First-principles data

r2SCAN+rVV10 run on YAgSb in F4̄3m finished: computed energy band gap = 0.00 eV
r²SCAN run on CuAlSeS in Cc, temperature: 600, carriers: holes, doping: 19 finished: longitudinal elastic constant cl (input to AMSET) = 127 GPa
r²SCAN run on HgPb7 in Fm-3m finished: mean atomic volume = 30.3 Å3/atom
HSEsol run on ordered MgSe₀.₈S₀.₂ in Cmc2₁ finished: computed energy band gap = 3.66 eV
AMSET without the carriers' screening of phonons (r2SCAN's bands fitted to HSE06's, with spin-orbit coupling) run on MgSbO₃ in R3 finished: ratio of POP to total scattering rate for electrons in the pristine crystal at T = 900 K = 98 %, n-type power factor anisotropy at 900 K (AMSET, best-axis peak over worst-axis value at the same doping) = 2.5, (S²σ)_max along the best-performing axis (n-type, T = 900 K, AMSET) = 3.0 μW/(cm K²), n-type electrical conductivity from AMSET at a carrier density of 10¹⁹ cm⁻³ and T = 900 K = 4 S/cm, AMSET-calculated mobility at 900 K for an electron concentration of 10¹⁹ cm⁻³ = 2 cm2/V·s
r²SCAN run on Sr₆ZrO₈ in Fm3̄m finished: BTE-calculated LTC along the a axis at 300 K using r2SCAN = 4.79 W/mK, lattice thermal cond. κ_latt ∥ b (T = 300 K, r2SCAN, Boltzmann eq.) = 4.79 W/mK, c-axis κ_lat at 300 K from first-principles Boltzmann transport (r²SCAN) = 4.79 W/mK, r2SCAN BTE mean free path Λ50 at 50% thermal conductivity accumulation at 300 K = 48.2 nm, isotope-pure κph at T = 300 K, averaged over directions (BTE, r2SCAN) = 4.80 W/mK, Γ_4ph/Γ_total of heat-carrying phonons at 300 K (r2SCAN, BTE) = 6.0 %
r²SCAN run on sulvanite copper niobium selenide finished: BTE-calculated LTC along the a axis at 300 K using r2SCAN = 5.61 W/mK, lattice thermal cond. κ_latt ∥ b (T = 300 K, r2SCAN, Boltzmann eq.) = 5.61 W/mK, c-axis κ_lat at 300 K from first-principles Boltzmann transport (r²SCAN) = 5.61 W/mK, r2SCAN BTE mean free path Λ50 at 50% thermal conductivity accumulation at 300 K = 91.8 nm, isotope-pure κph at T = 300 K, averaged over directions (BTE, r2SCAN) = 5.70 W/mK, Γ_4ph/Γ_total of heat-carrying phonons at 300 K (r2SCAN, BTE) = 11.5 %
r²SCAN run on SrIrGa₄ in Pmma finished: ρ = 7.92 g/cm³, decomposition energy ΔEd (compound minus competing phases) = 37 meV/atom, cohesive energy = 3.91 eV/atom, density of states at the Fermi level = 0.26 per eV per atom
GGA-PBEsol run on Zr5Sb3S in P63/mcm, (10-12) surface finished: γ_surf = 1.33 J m⁻²
r²SCAN run on zirconium monoboride in R3̄m finished: r2SCAN resistivity of a square wire of width 8 nm at 300 K, including any spin-orbit correction = 25.7 μΩ·cm, τ_Drude(300 K) = 20.1 fs, phonon-limited resistivity at 77 K from the Ziman formula (r2SCAN, including any spin-orbit correction) = 1.76 μΩ·cm, plasma energy ħω_p (r2SCAN) = 3.75 eV, (1/ρ)(dρ/dT) of the phonon-limited resistivity at 300 K in r2SCAN with any SOC correction = 0.408 % per K, ρ_max/ρ_min over directions (r2SCAN, SOC-corrected where applicable) = 4.19
r²SCAN run on ordered Hf₁.₅Zr₀.₅N(112) slab in C2/m finished: WF = 3.91 eV
r²SCAN run on ScNbP(101) slab in Pnma finished: γ_surf = 1.75 J m⁻²
r²SCAN run on Ti₄CdC₃ in P6₃/mmc finished: transport spin polarisation Pt (negative for minority spin) = 0.00 %, lowest Drude plasma frequency in any crystal direction = 1.64 eV, largest principal value of the plasma frequency tensor = 3.77 eV, resistivity × mean free path (ρλ) = 22.2 10⁻¹⁶ Ω m², ρλ along the best axis = 16.9 10⁻¹⁶ Ω m², resistivity scaling figure of merit ρ0 × λ (worst axis) = 60.8 10⁻¹⁶ Ω m²
r2SCAN+rVV10 run on Sr9Bi3N2 in P4/mmm finished: ρ = 5.50 g/cm³, decomposition energy ΔEd (compound minus competing phases) = 58 meV/atom, cohesive energy = 3.42 eV/atom, density of states at the Fermi level = 0.28 per eV per atom
HSE run on Ag₂GaAlSe₂S₂ in C2 finished: computed energy band gap = 2.28 eV
r2SCANh run on two-layer pseudowollastonite (calcium metasilicate) finished: ε_inf = 2.64, lowest zone-center optical phonon frequency = 79 cm-1, highest zone-centre phonon wavenumber with the longitudinal-optical (LO) correction = 1186 cm-1
r2SCAN+rVV10 run on NiAs-type BeTe in P63/mmc finished: ρ = 5.91 g/cm³, decomposition energy ΔEd (compound minus competing phases) = 541 meV/atom, cohesive energy = 3.12 eV/atom, density of states at the Fermi level = 0.12 per eV per atom; vs experimental value: BeTe (F-43m): cohesive energy 661 kJ/mol (heats of formation); BeTe (zincblende, F-43m): density 5.09 g/cm³ (calculated density)
HSE run on Cs₂NaScI₆ in Fm3̄m finished: computed minimum vertical gap between the valence and conduction bands = 3.37 eV; vs experimental value: optical gap 3.1 eV (powder, diffuse reflectance)
r2SCAN+rVV10 run on BaSrHfZrO₆ in F4̄3m finished: shear modulus G = 103 GPa, tensile modulus = 258 GPa
GGA-PBEsol run on AgGaSiO₄ in R3c finished: shear modulus G = 19 GPa, tensile modulus = 52 GPa
r2SCAN with the coupling to phonons run on ullmannite-type PdSbTe finished: r2SCAN Sommerfeld coefficient = 4.07 mJ/(mol K²)
AMSET without the carriers' screening of phonons (r2SCAN's bands fitted to HSE06's, with spin-orbit coupling) run on orthorhombic copper cadmium germanium sulfide finished: ratio of POP to total scattering rate for electrons in the pristine crystal at T = 300 K = 93 %, n-type power factor anisotropy at 300 K (AMSET, best-axis peak over worst-axis value at the same doping) = 1.1, (S²σ)_max along the best-performing axis (n-type, T = 300 K, AMSET) = 4.4 μW/(cm K²), n-type electrical conductivity from AMSET at a carrier density of 10¹⁹ cm⁻³ and T = 300 K = 294 S/cm, AMSET-calculated mobility at 300 K for an electron concentration of 10¹⁹ cm⁻³ = 183 cm2/V·s
HSE run on ordered Mg₀.₇₅Cd₀.₂₅S in P4̄3m finished: computed energy band gap = 3.79 eV
r2SCAN+U run on Mg3Nb2O8 in C2/c finished: relative weight of four-phonon processes in the scattering of heat-conducting phonons at 300 K (r2SCAN+U Boltzmann transport) = 6.0 %